First-principles data

Formula  Symmetry  Theory  Remark  ΔE<sub>f</sub> [eV per atom]  experiment
Cd<sub>2</sub>SSe  R-3m  r2SCAN meta-GGA  -  -0.7  -
MoC  P6<sub>3</sub>/mmc  HSE06 hybrid DFT  -  0.0  MoC (phase not stated): formation enthalpy = -28.5 kJ/mol (298.15 K)
Fe<sub>2</sub>Pt<sub>6</sub>CuAg  Cm  PET-OMat-S (machine-learned potential)  -  -0.1  -
TiAg  P4/mmm  r²SCAN-L  -  0.2  TiAg (P4/nmm): formation enthalpy = -3.199 kJ/mol (powder, direct synthesis calorimetry)
Ni<sub>2</sub>CuGa  P4/mmm  HSE06 hybrid DFT  doubtful: it includes the strain energy of another functional's geometry  -0.3  -
Ta<sub>3</sub>PtS<sub>4</sub>Te<sub>4</sub>  R3m  BEEF-vdW  doubtful: it includes the strain energy of another functional's geometry  -0.6  -
Ba3C  Cmme  r²SCAN+D3(BJ)  -  0.5  -
MgPbSnTe<sub>3</sub>  P3m1  r2SCAN meta-GGA  -  -0.6  -
CsK2AsO4  I-42m  MACE-MPA-0+D3(BJ) (machine-learned potential)  -  -1.9  -
FeRh<sub>4</sub>Si<sub>2</sub>  R-3m  OFR2  -  -0.6  -
L1₂-ordered Pt<sub>3</sub>Ag  -  RPA@PBEsol  doubtful: it includes the strain energy of another functional's geometry  0.0  -
Cu<sub>4</sub>MgHgSn<sub>2</sub>Se<sub>4</sub>Te<sub>4</sub>  Amm2  vdW-DF2  doubtful: it includes the strain energy of another functional's geometry  -0.2  -
TaV<sub>2</sub>C  Cmcm  MACE-MPA-0 (machine-learned potential)  -  -0.3  -
SrCd2H6  C2/m  PBEsol+D3(BJ)  doubtful: it includes the strain energy of another functional's geometry  0.0  -
Au<sub>2</sub>Cu<sub>3</sub>  I4/mmm  r2SCAN meta-GGA  -  0.0  -
Mg<sub>3</sub>Zn<sub>5</sub>S<sub>6</sub>Se<sub>2</sub>  P3m1  PET-MAD-S 1.6 (machine-learned potential)  -  -1.2  -
LaCeCu<sub>2</sub>Ge<sub>2</sub>  P-6m2  MACE-MPA-0 (machine-learned potential)  -  -0.6  -
CdSrPBr  R3m  HSE06 hybrid DFT  -  -1.2  -
In<sub>3</sub>Al<sub>2</sub>Ga<sub>2</sub>P<sub>2</sub>As<sub>5</sub>  Cm  PET-OMat-S (machine-learned potential)  -  -0.3  -
CaLaRh<sub>4</sub>Ge<sub>4</sub>  P4/mmm  DFT (PBEsol)  -  -0.9  -
BaSP<sub>2</sub>O<sub>8</sub>  C2/m  DFT (PBEsol)  -  -2.0  -
SnTaNbTe<sub>6</sub>  Cm  mBEEF  doubtful: it includes the strain energy of another functional's geometry  -0.3  -
MoSeTe  C2/m  optB88-vdW  -  -0.3  -
Co<sub>5</sub>AlCu  I4mm  PET-OMat-S (machine-learned potential)  -  0.0  -